Zn2Si2BN5 in #4 was studied in a learned potential, on a structure that the potential relaxed and DFT didn't, where its MLIP-relaxed volume (no DFT relaxation) equals 9.22 Å³/atom, its formation energy from a machine-learning potential on its own relaxed structure without DFT relaxation equals -0.900 eV per atom and its MLP-predicted formation energy with respect to competing phases for a structure relaxed by the MLP only, without DFT equals 137 meV per atom.
Within r2SCAN meta-GGA, C14 TiZn2 in #194 is found to have a ΔHf of -0.29 eV per atom.
Within diffusion Monte Carlo on cohesion (with LDA's fixed nodes, against r2SCAN), Na2CaO2 in P-3m1 is found to have a diffusion Monte Carlo correction to the cohesive energy of -0.02 eV per atom.
Cs3PtF in #63 was studied in r2SCAN meta-GGA, where its volume equals 35.1 Å³/atom.
Within DFT (PBE), LiSrGe2 in #62 is found to have a magnetic moment of 0.00 μB per atom.
Sr2NiPoO6 in #14 was studied in r2SCAN+U, where its magnetic moment equals 0.00 μB per atom.
In experiments on SrTeO3 (C2), the volume is 17.89 Å³/atom (295 K, diffraction). SrTeO3 (strontium tellurite) in #161 was studied in r2SCAN+rVV10, where its volume equals 16.0 Å³/atom.
Within DFT (PBE), RbScCl3 in P63/mmc is found to have a largest site-resolved magnetic moment of 0.12 μ_B, a spontaneous magnetization of 0.02 T, a magnitude of the spin polarization at the Fermi level of 63 % and a magnetic energy difference ΔE = E_other − EFM (lowest-energy other order) of 2 meV per magnetic atom.
Within DFT (PBE), ZrVAs in #62 is found to have a volumetric mass density of 7.22 g/cm³, a formation energy ΔEcp relative to the most competing phases of -65 meV per atom, a cohesive energy per atom of 5.71 eV per atom and a N(EF) of 0.55 per eV per atom.
Experiment gives RbAu (CsCl type, Pm-3m) a density of 6.78 g/cm³. Within DFT (PBE), RbAu (rubidium auride) in #194 is found to have a volumetric mass density of 5.18 g/cm³, a formation energy ΔEcp relative to the most competing phases of 36 meV per atom and a cohesive energy per atom of 2.15 eV per atom.
Within r2SCAN meta-GGA, Lu2Co9Ge8 in #191 is found to have a ΔHf of -0.28 eV per atom.
Ca3BiI3 in #221 was studied in DFT (PBE), where its volume equals 38.2 Å³/atom.